monoclinic ScSb2Se2S2Br (C2/m, No. 12)
functional: DD-r2SCANH
theoretical band gap: 2.00 eV

orthorhombic Zr3Co4Ge4 (Immm, No. 71)
functional: PET-OMat-S (machine-learned potential)
bulk elastic modulus: 158 GPa

tetragonal ordered GaP0.5Sb0.5 (I-42d, No. 122)
functional: PET-OMat-S (machine-learned potential)
volume: 25.0 A^3/atom

trigonal Zr3S5Te (P31m, No. 157)
functional: HISS
theoretical band gap: 1.67 eV

tetragonal BeCdSi2P4 (I-4, No. 82)
functional: r²SCAN
hole conductivity effective mass (directional harmonic mean): 0.322 m₀
maximum zone-centre phonon frequency ω_max of the modelled cell: 519.1 cm-1

tetragonal TiRh2In (P4/mmm, No. 123)
functional: HSE
softest optical mode frequency at q = 0 (negative if unstable): 121.4 cm-1

orthorhombic CaIr2C2 (Fddd, No. 70)
functional: OFR2
enthalpy of formation: 0.06 eV per atom

cubic Cu3NiAl8 (Pm-3m, No. 221), on the lattice of NiPt3Al8
functional: LDA
remark: doubtful
D(E) averaged from about 0.4 eV below to about 0.4 eV above EF: 0.300 states/eV per atom

tetragonal TiNbRuAl5 (P4/mmm, No. 123)
functional: HISS
D(E) averaged from about 0.2 eV below to about 0.2 eV above EF: 0.423 states/eV per atom

orthorhombic Zr2AlN3 (Immm, No. 71)
functional: r²SCAN
D(E) averaged from about 0.2 eV below to about 0.2 eV above EF: 0.243 states/eV per atom

orthorhombic Rb2PN5 (Fmmm, No. 69)
functional: GGA-PBEsol
theoretical band gap: 1.88 eV

cubic Ti2MnRu (Fm-3m, No. 225)
functional: revTPSS
magnetization M: 0.09 Bohr magnetons per atom

tetragonal Sr2CdSe2F2 (P-4m2, No. 115), on the lattice of Ba2CdSe2F2
functional: r²SCAN
softest optical mode frequency at q = 0 (negative if unstable): 43.31 cm-1
average high-frequency dielectric constant: 4.468
directionally averaged long-wavelength refractive index: 2.114

Ti2S2SeTe (P3m1)
functional: r2SCAN+rVV10+SOC
enthalpy of formation: -1.32 eV per atom

tetragonal Ba2In2O5 (P4/mmm, No. 123)
functional: r²SCAN
unit-cell parameter a: 4.212 Å
cell parameter along the c axis: 8.351 Å
ρ: 6.550 g/cm³
average nearest-neighbor distance: 2.271 Å

monoclinic Al5NPAs3 (Cm, No. 8)
functional: r2SCAN0+SOC
volume: 19.0 A^3/atom

monoclinic TaHf2Mo3Al2 (C2, No. 5), on the lattice of TaNb2Mo3Al2
functional: optB88-vdW
D(E) averaged from about 0.2 eV below to about 0.2 eV above EF: 1.056 states/eV per atom

cubic Li2AuIn (F-43m, No. 216)
functional: HSE
theoretical band gap: 0.00 eV

tetragonal ScPt2Ni (P4/mmm, No. 123)
functional: optPBE-vdW
elastic constant C12: 139.3 GPa
elastic constant C13: 135.8 GPa
elastic constant C33: 254.8 GPa
elastic constant C44: 96.68 GPa
largest local magnetic moment (spin contribution): 0.373 μ_B
ν_VRH: 0.298

tetragonal Ag2O (P42/mnm, No. 136)
functional: GGA-PBEsol
volume: 15.2 A^3/atom
experiment: Ag2O (Pn-3m): volume = 17.98 Å³/atom (diffraction)

T′-La2CuO4 (I4/mmm), -2.25% biaxial strain in the (100) plane
functional: HSE
remark: without LO-TO splitting
highest optical phonon frequency at Γ: 516 cm-1
experiment: unstrained La2CuO4 (Cmce): highest zone-centre phonon = 684 cm⁻¹ (10 K, infrared reflectance with Kramers-Kronig analysis)

tetragonal FeMo5Ge2 (P-4m2, No. 115)
functional: GGA-PBEsol
ν_VRH: 0.306
longitudinal sound velocity vl (polycrystalline): 6.188 km s⁻¹
S-wave velocity of the polycrystalline material: 3.273 km s⁻¹
θD from elastic constants: 448.7 K

trigonal Al3NPAs (P3m1, No. 156), -1% uniaxial strain along [1-100]
functional: HSE
E(ε) − E(0): 1.005 meV atom⁻¹
uniaxial stress (+ tensile, − compressive): -1.615 GPa

D019 WIr3 (P63/mmc, No. 194)
functional: AM05
remark: doubtful
D(E) averaged from about 0.2 eV below to about 0.2 eV above EF: 0.504 states/eV per atom

HfTeH2 (R-3m), on the lattice of HfSeH2
functional: HSE06+D3(BJ)
theoretical band gap: 0.00 eV

rhombohedral Na5H4F (R-3m, No. 166)
functional: PBEsol+D3(BJ)
theoretical direct band gap: 4.143 eV

hexagonal LiLa2C3O9F (P-6m2, No. 187)
functional: GGA-PBEsol
theoretical direct band gap: 3.660 eV

Sn2CuIn (P4/mmm)
functional: GGA-PBEsol
remark: without LO-TO splitting
highest optical phonon frequency at Γ: 136 cm-1

monoclinic ordered Sn2Te2.5S0.5 (C2/m, No. 12)
functional: r2SCAN+rVV10
bulk elastic modulus: 33 GPa

hexagonal ZnSe (P63/mmc, No. 194)
functional: HSE
remark: doubtful
theoretical band gap: 0.49 eV
experiment: ZnSe (cubic, F-43m): band gap = 2.67 eV (300 K)

Ca2GaAl (R3m)
functional: r2SCAN-L
D(E) averaged from about 0.2 eV below to about 0.2 eV above EF: 0.588 states/eV per atom
⟨vF⟩: 3.815 10⁵ m/s

cubic V6NiPt (Pm-3, No. 200), on the lattice of Ta6NiPt
functional: GGA-PBEsol
remark: without LO-TO splitting
highest optical phonon frequency at Γ: 176 cm-1